We ran LDA on AlC₃Hf₄ [P6₃/mmc] and found that its near-Fermi-level density of states (DOS, window half-width ≈ 0.4 eV) is 0.232 states/eV per atom.
When Ag₃Br₈Cu [R3̄m] (at 4 GPa) is calculated with PBEsol, the near-Fermi-level density of states (DOS, window half-width ≈ 0.4 eV) is 0.754 states/eV per atom.
We ran WC on AlCo₃Ga₂ [I4/mmm] (I4/mmm order with 56% unlike pairs) and found that its near-Fermi-level density of states (DOS, window half-width ≈ 0.4 eV) is 0.587 states/eV per atom.
We ran r²SCAN-L on HfNi₃PdSb₄Zr₂ [Pm] (+1.6% biaxial strain in the (001) plane) and found that its near-Fermi-level density of states (DOS, window half-width ≈ 0.4 eV) is 0.477 states/eV per atom.
We ran HSE06+D3(BJ) on Hf₂NbS₈Sn [P2/m] (+2% uniaxial strain along [001], other dimensions held) and found that its near-Fermi-level density of states (DOS, window half-width ≈ 0.4 eV) is 0.182 states/eV per atom, its ΔE vs. the undeformed cell is 3.738 meV/atom and its stress along the uniaxial loading direction (positive for tension) is 2.818 GPa.
We ran HSE06 on Fe₂Mn₅Ni₇ [P4/mmm] (+3.6% biaxial strain in the (001) plane, other dimensions held) and found that its near-Fermi-level density of states (DOS, window half-width ≈ 0.4 eV) is 0.156 states/eV per atom, its spin polarisation in the vicinity of the Fermi level is 49.55 % and its largest single-site spin moment (m_max) is 4.075 Bohr magnetons.
When RhSn4 [P3121] (at 1 GPa) is calculated with PBEsol, the near-Fermi-level density of states (DOS, window half-width ≈ 0.4 eV) is 0.331 states/eV per atom.
We ran v2-sregTM on SrAg2AuGa4 [I4/mmm] and found that its near-Fermi-level density of states (DOS, window half-width ≈ 0.4 eV) is 0.409 states/eV per atom.
We ran WC on Au₄Cr [C2/m] and found that its near-Fermi-level density of states (DOS, window half-width ≈ 0.4 eV) is 0.419 states/eV per atom and its largest single-site spin moment (m_max) is 3.594 Bohr magnetons. Experimentally, Au4Cr (Au4X structure, I4/m) has an ordered moment of 3.2 μB (for Cr, literature magnetic measurement).
When Br₂Pd [Pa3̄] is calculated with BEEF-vdW, the near-Fermi-level density of states (DOS, window half-width ≈ 0.4 eV) is 0.717 states/eV per atom, the C11 is 45.34 GPa, the C12 is 56.85 GPa and the C44 is 9.31 GPa.
When CrPbRh₂ [I4/mmm] (+1% biaxial strain in the (001) plane) is calculated with r2SCAN, the near-Fermi-level density of states (DOS, window half-width ≈ 0.4 eV) is 0.584 states/eV per atom, the largest single-site spin moment (m_max) is 3.421 Bohr magnetons, the ΔE vs. the undeformed cell is 1.834 meV/atom and the ⟨σ_∥⟩ (tension positive) is 1.722 GPa.
We ran r2SCAN on Ag₃Cu₂Y₆Zn [I4mm] and found that its near-Fermi-level density of states (DOS, window half-width ≈ 0.4 eV) is 0.692 states/eV per atom, its Hill shear modulus is 30.26 GPa, its polycrystalline Young's modulus (Hill) is 79.56 GPa, its C11 is 115.3 GPa, its C12 is 43.43 GPa and its C13 is 55.29 GPa.